DFT results

wurtzite ZnO (P63mc), (11-20) surface, 8.2 Å film
functional: LDA
electron affinity: 5.22 eV
experiment: electron affinity 4.38 eV ((11-20) face)

monoclinic ScIn₂Cu₃O₆(010) surface (C2/m, no. 12), 4.9 Å thick
functional: PW91
electron affinity: 3.79 eV

Ga4Te3Se, sheet
functional: HSE06@PBE
remark: doubtful
electron affinity: 3.73 eV

CdZnSSe (R3m), (11-20) surface, 4.1 Å film
functional: PBEsol
electron affinity: 3.67 eV

orthorhombic In₂Al₃As₅(100) surface (Imm2, no. 44), 6.2 Å thick
functional: PBE0@PBE
electron affinity: 4.38 eV

hexagonal MoSeTe (P6₃mc, no. 186), two-dimensional (2D) nanosheet, 3-layer
functional: LDA+SOC
remark: doubtful
electron affinity: 3.73 eV

α-quartz SiO₂(0001) surface, 7.3 Å thick
functional: PBE
electron affinity: 4.71 eV
experiment: SiO2 (amorphous): electron affinity 0.9 eV (300 K, approximate)

rhombohedral In₂Ga₂AlP₅(11-20) surface (R3m, no. 160), 4.0 Å thick
functional: r²SCAN
electron affinity: 3.62 eV

orthorhombic PbF₂(010) surface, 9.6 Å thick
functional: r²SCAN
electron affinity: 1.60 eV

trigonal SnGe₃(11-20) surface (P3m1, no. 156), H-capped slab of thickness 8.3 Å
functional: r²SCAN
electron affinity: 3.38 eV

tetragonal KAg₂AsO₄(100) surface (I-42m, no. 121), 11.8 Å thick
functional: PBEsol
electron affinity: 4.73 eV

trigonal Ge₂Si(11-20) surface (P3m1, no. 156), H-capped slab of thickness 7.9 Å
functional: PBEsol
electron affinity: 3.36 eV

monoclinic Pb₅SnO₆ (Pm, no. 6), two-dimensional (2D) nanosheet, 1-layer-thick film
functional: r2SCAN+rVV10
remark: doubtful
electron affinity: 1.67 eV

trigonal GaAl₃N₃P(11-20) surface (P3m1, no. 156), 8.3 Å thick
functional: r²SCAN
electron affinity: 3.76 eV

AlPO4 (P21), (001) surface, 9.0 Å film
functional: PBE+D3
electron affinity: 4.11 eV

trirutile-type MgTa₂O₆(001) surface, 13.8 Å thick
functional: PBEsol
electron affinity: 4.81 eV